{"compound": "GeTa2C2Sn", "space_group": "P3m1", "method": "PET-MAD-S 1.6 (machine-learned potential)", "E_form [eV atom⁻¹]": 0.30}
{"compound": "Sr2Ga3Al5", "space_group": "P2", "system": "-1.2% uniaxial strain along [001]", "method": "PBE+D3(BJ)", "DOS within ~0.2 eV of EF [states/eV per atom]": 0.227}
{"compound": "cubic AlF3", "space_group": "Pm-3m, #221", "system": "+1.5% uniaxial strain parallel to [001]", "method": "DFT-PBEsol", "remark": "without LO-TO splitting", "highest-frequency Γ mode without LO–TO splitting [1/cm]": 665}
{"compound": "trigonal MgHgZnO3", "space_group": "P3m1, #156", "method": "MACE-MPA-0 (machine-learned potential)", "C44 [GPa]": 20.14}
{"compound": "B1 ZnO", "method": "PET-OMat-S (machine-learned potential)", "remark": "without LO-TO splitting", "highest-frequency Γ mode without LO–TO splitting [1/cm]": 211, "measured": "ZnO (P63mc): highest zone-centre phonon = 551.7 cm⁻¹ (single crystal, 10 K, inelastic neutron scattering)"}
{"compound": "triclinic GeSSe", "space_group": "P1, #1", "method": "DFT-r2SCAN", "remark": "doubtful: it includes the strain energy of another functional's geometry", "E_form [eV atom⁻¹]": -0.33}
{"compound": "cubic ZrSiO4", "space_group": "F-43m, #216", "system": "under 5 GPa", "method": "PBE+SOC", "remark": "doubtful", "mh* (harmonic average over directions) [m0]": 2.251}
{"compound": "trigonal CdAl2SnO6", "space_group": "P-3m1, #164", "method": "MACE-MPA-0+D3(BJ) (machine-learned potential)", "C44 [GPa]": 65.49, "Poisson's ratio (Hill)": 0.315}
{"compound": "NiPS3", "space_group": "C2/m", "system": "+1% biaxial strain in the (001) plane", "method": "DFT (LDA)", "largest on-site spin moment [μB]": 0.931, "strain energy [meV per atom]": 2.225, "average of the two in-plane principal stresses (tension taken as positive) [GPa]": 2.063, "measured": "unstrained NiPS3 (monoclinic layered honeycomb, C2/m): ordered moment = 1.05 μB (for Ni, quoted from earlier experiment)"}
{"compound": "monoclinic Ta3CN2", "space_group": "C2/m, #12", "system": "uniaxially strained by +1% along [100], zero transverse strain", "method": "DFT-r2SCAN", "remark": "doubtful: the cell may not be fully relaxed", "smallest first-neighbour distance of tantalum [Å]": 2.159, "maximum distance from Ta to its first-shell neighbors [Å]": 2.408}
{"compound": "tetragonal In3O4Cl", "space_group": "P4/mmm, #123", "method": "DFT-PBE", "remark": "doubtful", "DOS within ~0.2 eV of EF [states/eV per atom]": 0.031}
{"compound": "orthorhombic ThAu", "space_group": "Cmcm, #63", "system": "biaxially strained by +1% in the (001) plane", "method": "DFT-r2SCAN", "maximum distance from Au to its first-shell neighbors [Å]": 3.316, "strain perpendicular to the (001) plane [%]": -1.196}
{"compound": "GeSb2SeTe3", "system": "two-dimensional (2D) nanosheet, +2.4% in-plane uniaxial strain perpendicular to the shortest lattice vector", "method": "DFT-PBEsol", "⟨dNN⟩ [Å]": 2.896, "out-of-plane distance between the outermost atoms [Å]": 10.75, "smallest first-neighbour distance of selenium [Å]": 2.635, "maximum distance from Se to its first-shell neighbors [Å]": 2.700, "in-plane strain perpendicular to the loading direction [%]": -0.635}
{"compound": "orthorhombic MoCrO6", "space_group": "Amm2, #38", "system": "biaxially strained by +2.4% in the (001) plane", "method": "DFT-r2SCAN", "average electron effective mass [m0]": 1.18}
{"compound": "monoclinic ScAlGaN3", "space_group": "Cm, #8", "method": "SevenNet-l3i5 (machine-learned potential)", "lowest zone-center optical phonon frequency (negative if imaginary) [1/cm]": 128.3}
{"compound": "tetragonal Na2MgZnAs2", "space_group": "P-4m2, #115", "system": "biaxially strained by -2% in the (001) plane", "method": "HSE06@PBE", "theoretical minimum direct energy gap [eV]": 1.355}
{"compound": "monoclinic Ge8SSe7", "space_group": "Pm, #6", "system": "biaxially strained by +3% in the (001) plane", "method": "rev-vdW-DF2", "average electron effective mass [m0]": 0.26}
{"compound": "ScGe", "space_group": "Cmcm", "system": "-1% biaxial strain in the (100) plane", "method": "DFT-PBE", "DOS within ~0.2 eV of EF [states/eV per atom]": 0.493, "mean Fermi speed [10⁵ m/s]": 4.459}
{"compound": "monoclinic InGa2AlO6", "space_group": "Cm, #8", "method": "HSE06@PBE", "theoretical E_gap [eV]": 3.27}
{"compound": "orthorhombic SrGdO2Br", "space_group": "Cmcm, #63", "method": "PBE+U", "largest on-site spin moment [μB]": 6.840}
{"compound": "Al4As3P", "space_group": "P-43m", "method": "DFT (LDA)", "remark": "without LO-TO splitting", "highest-frequency Γ mode without LO–TO splitting [1/cm]": 402}
{"compound": "AuBSe2", "space_group": "P3m1", "system": "-4.5% biaxial strain in the (0001) plane", "method": "DFT-PBEsol", "remark": "doubtful", "mean Fermi speed [10⁵ m/s]": 10.66}
{"compound": "orthorhombic InGaS2", "space_group": "I222, #23", "method": "DFT-PBE", "remark": "doubtful: it includes the strain energy of another functional's geometry", "E_form [eV atom⁻¹]": -0.43}
{"compound": "tetragonal CdSnO2", "space_group": "P4mm, #99", "system": "under 3 GPa", "method": "PET-OMat-S+D3(BJ) (machine-learned potential)", "cell volume per atom [Å3/atom]": 15.5}
{"compound": "TaAs", "space_group": "I41md", "system": "-1.5% biaxial strain in the (001) plane", "method": "DFT-PBE", "cell volume per atom [Å3/atom]": 17.4}
{"compound": "AlBNP", "space_group": "P3m1", "method": "LAK", "cell volume per atom [Å3/atom]": 11.6}
{"compound": "hcp Cd", "space_group": "P6_3/mmc, #194", "system": "+1.5% uniaxial strain parallel to [11-20]", "method": "DFT (LDA)", "DOS within ~0.2 eV of EF [states/eV per atom]": 0.295, "mean Fermi speed [10⁵ m/s]": 11.95}
{"compound": "V2NiS5", "system": "two-dimensional (2D) nanosheet, with the lattice vectors of Ta2NiS5", "method": "DFT-PBE", "IP [eV]": 5.79}
{"compound": "cubic Cd4Te3Se", "space_group": "P-43m, #215", "system": "biaxially strained by -1% in the (111) plane", "method": "bond-order (force field)", "strain energy [meV per atom]": 1.560, "average of the two in-plane principal stresses (tension taken as positive) [GPa]": -0.770}
{"compound": "HfSSe", "system": "two-dimensional (2D) nanosheet", "method": "DFT-PBE", "IP [eV]": 5.81}
{"compound": "rhombohedral Al2O3", "space_group": "R3m, #160", "system": "+1.5% (0001) biaxial strain, out-of-plane dimension fixed", "method": "HSE06@PBE", "theoretical minimum direct energy gap [eV]": 5.715, "measured": "unstrained Al2O3 (α, R-3c): band gap = 8.8 eV (300 K)"}
{"compound": "tetragonal NaSr2CBr", "space_group": "P4mm, #99", "method": "PET-OMAD-S (machine-learned potential)", "cell volume per atom [Å3/atom]": 30.2}